First-principles data

r2SCAN gives Nb2CSn MAX phase a volume of 16 Å³ per atom.
PBE gives bct tin (I4/mmm) (remark: doubtful) a volume of 28 Å³ per atom. In the lab, it shows a volume of 29.51 Å³/atom (diffraction).
PBE+D3(BJ) gives Sb2Te3 (R-3m) (-1% biaxial strain in the (0001) plane) a strain normal to the (0001) plane of 1.063 %.
PBEsol predicts that orthorhombic lanthanum tantalate has a lattice constant a of 3.945 Å, a lattice constant b of 14.65 Å, a lattice constant c of 5.603 Å, a density of 7.873 g/cm³, a mean distance to the nearest neighbour of 2.020 Å and a shortest distance from Ta to its first shell of neighbours of 1.906 Å. Experimentally, LaTaO4 (Cmc21) has a = 3.935, b = 14.757, c = 5.633 Å (diffraction, on the paper's own axes).
TASK gives PbSrTi2O6 (Fm-3m) (remark: doubtful) a hole mass (harmonic mean over directions) of 2.150 m_e.
PBE gives Al5P3As2 (I-4m2) a volume of 22 Å³ per atom.
PET-MAD-S 1.6 (machine-learned potential) predicts that TaHf2NbSi4 (Pmmm) has a formation energy of -0.3 eV per atom.
PBEsol gives BaFe2PSb (I4mm) a density of 6.689 g/cm³, a mean distance to the nearest neighbour of 2.468 Å, a lattice constant a of 3.911 Å, a lattice constant c of 13.04 Å and a mean distance from the Sb site to its 4 nearest neighbours of 2.474 Å.
SevenNet-0 (machine-learned potential) gives SrRuO3 (Cmcm) a volume of 13 Å³ per atom. In experiments on SrRuO3 (Pnma), the volume is 12.08 Å³/atom (diffraction).
PBEsol predicts that sodium yttrium chloride (Fm-3m) has an energy relative to the P21/c structure of 137.9 meV/atom.
PBEsol gives In4GaBAs6 (Cm) a volume of 25 Å³ per atom.
PBE gives InAlO3 (R3c) (+2.25% biaxial strain in the (0001) plane) a volume of 11 Å³ per atom.
PBE0@PBE predicts that KH2PO3S (Cm) has a theoretical smallest direct gap of 6.833 eV.
PBEsol predicts that ScInN2 (P3m1) has a volume of 15 Å³ per atom.
LAK gives vanadium dioxide(R) a density of states within about 0.2 eV of the Fermi level of 0.424 states/eV per atom, a spin polarisation near the Fermi level of 100 % and a largest spin moment on one atom of 1.119 μB.
SevenNet-0 (machine-learned potential) gives Sc2TaNbSe6 (R3) (biaxial ε∥ = +1%, (0001) plane) a volume of 23 Å³ per atom.